orthorhombic KHg₂ (space group Imma, #74), (1 1 0) surface, film thickness 11.2 Å / revPBE / surface formation energy 0.53 J/m2
Mo, (0 0 1) surface, film thickness 7.8 Å / r2SCAN / E_vac − E_F 3.90 eV [experiment: work function = 4.53 eV (bcc, single crystal, (001) face)]
GeSi2N4 (space group P21/m), (010) surface, 4.4 Å film / optB88-vdW (remark: doubtful: it includes the strain energy of another functional's geometry) / surface formation energy 2.79 J/m2
monoclinic La₂O₃ (space group C2/m, #12), nitrogen at the oxygen position (NO) (4-fold site), -2.4% biaxial strain in the (101̄0) plane, 1/24 doping / r2SCAN / total spin magnetic moment of the cell 1 Bohr magnetons / largest on-site spin moment 0.656 Bohr magnetons
Pt2GeSi (space group Pmn21), (100) surface, 7.3 Å film / PBEsol / surface formation energy 1.52 J/m2
purple plague (AuAl₂) (space group Fm3̄m, #225), (1 1 1) surface, film thickness 13.9 Å / WC / DOS within ~0.2 eV of E_F 0.430 states/eV per atom
tetragonal AlCu (space group P4/mmm, #123), neutral vacant copper site (VCu), 32-atom host supercell, Al-rich regime / PET-MAD-S 1.6 (machine-learned potential) (remark: doubtful: it relaxed to a cell whose proportions differ from the given one's by over 8%) / E_form -0.17 eV
atokite (Pd₃Sn) / r2SCAN / volume per atom 16.1 Å³/atom [experiment: volume = 15.61 Å³/atom (diffraction)]
monoclinic Y₂Sc₃InN₆ (space group Cm, #8) / r2SCAN / calculated width of the largest electronic gap close to E_F 1.021 eV / calculated gap between the highest occupied and lowest unoccupied levels 1.021 eV
trigonal ScGe₂SbS₅ (space group P3m1, #156), freestanding sheet, 1 ML / HSE06 (remark: doubtful) / EA 5.41 eV
orthorhombic HfSn₃O₈ (space group Pmmm, #47), palladium at the tin position (PdSn) (site 2 of 3), 1 in every 6 substituted / WC (remark: doubtful: it includes the strain energy of another functional's geometry) / energy of substitution 4.30 eV
tetragonal BaCdPF (space group P4/nmm, #129), (1 0 0) surface, film thickness 10.9 Å / HSE06 / calculated minimum direct band gap 1.763 eV
VCo4Ni3Si4 (space group Pm), Cu substituting for Co (site 4 of 4), 12.5% Cu / PBEsol / DOS within ~0.4 eV of E_F 0.788 states/eV per atom
ScAlN2 (space group C2/m), Cd substituting for Al, under +1% of biaxial strain in the (11-20) plane ({110} on the underlying cubic axes), 11.1% Cd / PBE (remark: doubtful) / total spin magnetic moment of the cell 0.402 Bohr magnetons / largest on-site spin moment 0.094 Bohr magnetons
tetragonal Hf₂TaNbC₄ (space group P4/mmm, #123) / PET-MAD-S 1.6 (machine-learned potential) / volume per atom 11.7 Å³/atom
monoclinic Sn₂Ge₂SSe₃ (space group Pm, #6), neutral vacant selenium site (VSe) (site 3 of 6), 32-atom cell, chemical potentials of the pure elements / PET-OMAD-S (machine-learned potential) (remark: doubtful: it includes the strain energy of another functional's geometry) / E_form 2.38 eV
orthorhombic MgCdZn₂O₄ (space group Amm2, #38) / SevenNet-l3i5 (machine-learned potential) / softest optical mode frequency at q = 0 (negative if unstable) 46.00 1/cm
monoclinic Hf₃Nb₂C₅ (space group C2/m, #12), nitrogen at the carbon position (NC) (site 3 of 3), 1 in every 15 substituted / r2SCAN / DOS within ~0.4 eV of E_F 0.265 states/eV per atom
Lu8Te (space group P-62m) / LAK / calculated band-gap energy 0.00 eV
rock-salt SnS (space group Fm-3m) / PW91 / calculated gap between the highest occupied and lowest unoccupied levels 0.076 eV
orthorhombic Nb₂CN (space group Imm2, #44), neutral vacant nitrogen site (VN), 32 atoms per supercell / r2SCAN / DOS within ~0.4 eV of E_F 0.465 states/eV per atom
tetragonal CoNiCu (space group I4mm, #107) / PBE (remark: without LO-TO splitting) / maximum zone-center phonon frequency (no LO-TO splitting) 261 1/cm
triclinic SbI₃Cl₈ (space group P1̄, #2), selenium at the chlorine position (SeCl) (site 2 of 4), 1 in every 24 substituted / PBE+D3 (remark: doubtful: it includes the strain energy of another functional's geometry) / energy of substitution 1.27 eV
HgCd2S2Se (space group P3m1), In substituting for Cd (next to 3 S and 1 Se), 25% In / PBEsol (remark: doubtful) / total spin magnetic moment of the cell 0.000 Bohr magnetons / largest on-site spin moment 0.000 Bohr magnetons
tetragonal SnSi₂Ge₃ (space group I4̄m2, #119), (1 0 0) surface, H-passivated thin film, t = 6.1 Å / HSE06 / calculated minimum direct band gap 1.745 eV
orthorhombic Ti₂PtNiSi₂ (space group Pmc2₁, #26), neutral vacant titanium site (VTi) (next to 4 Ni, 2 Pt, 5 Si and 4 Ti), 24 atoms per supercell / PBE / mean outward displacement of first-shell atoms from the defect site -0.024 Å / max. displacement of host atoms 0.157 Å
Ti2SnN3Br (space group P4/mmm), (110) surface, 10.8 Å film / PBEsol / DOS within ~0.2 eV of E_F 0.407 states/eV per atom
orthorhombic Ta₂O₅ (space group Pmmn, #59), molybdenum at the tantalum position (MoTa), doped with 25% molybdenum / PBE (remark: doubtful: the moment doesn't fit the electron count, so bands are partly filled on this k-mesh) / total spin magnetic moment of the cell 0.796 Bohr magnetons / largest on-site spin moment 0.645 Bohr magnetons
nevskite (BiSe) (space group P3̄m1, #164), sulfur at the selenium position (SSe) (site 1 of 3), 1 in every 18 substituted / r²SCAN+D3(BJ) / lattice parameter a 4.204 Å / lattice parameter c 23.38 Å / ⟨d_NN⟩ (dopant site, 3-fold coordination) 2.764 Å / relative variation of the volume per atom -0.445 %
orthorhombic TaNbAsP (space group Imm2, #44), silicon at the arsenic position (SiAs), 1 in every 9 substituted / r2SCAN / DOS within ~0.4 eV of E_F 0.230 states/eV per atom
CoCuAl2 (space group P4/mmm), Si substituting for Al, 1 in 16 / PBEsol (remark: doubtful: the cells may be in different spin or electronic states, so their differences needn't come from the stated change) / DOS within ~0.4 eV of E_F 0.400 states/eV per atom / spin polarization near the Fermi level -2.96 % / total spin magnetic moment of the cell 3.029 Bohr magnetons / largest on-site spin moment 0.428 Bohr magnetons
monoclinic Co₂Cu (space group C2/m, #12), (1 0 0) surface, film thickness 9.0 Å / RPBE / magnetic moment per atom 1.12 μB/atom